formula	space group	system	measured	functional	result
wurtz-stannite Cu2CdSiS4	-	on the r2SCAN structure	optical gap 2.52 eV (at an unstated temperature, by diffuse reflectance spectroscopy)	r2SCANh	calculated Eg^dir 2.16 eV
W5B21	P6_3/m, #176	-	-	MS2	unit-cell parameter a 8.925 Å; c-axis length 6.363 Å
Cu4O3	I4_1/amd, #141	-	ordered moment 0.46 μB (for Cu, on Cu²⁺, the only magnetic site, by neutron diffraction, on a natural single crystal)	SCAN	μ_spin(Cu) 0.61 μB
C15 ZrCr2	Fd-3m	-	volume 15.65 Å³/atom (diffraction)	HSE06+D3	average volume per atom 17.3 Å3/atom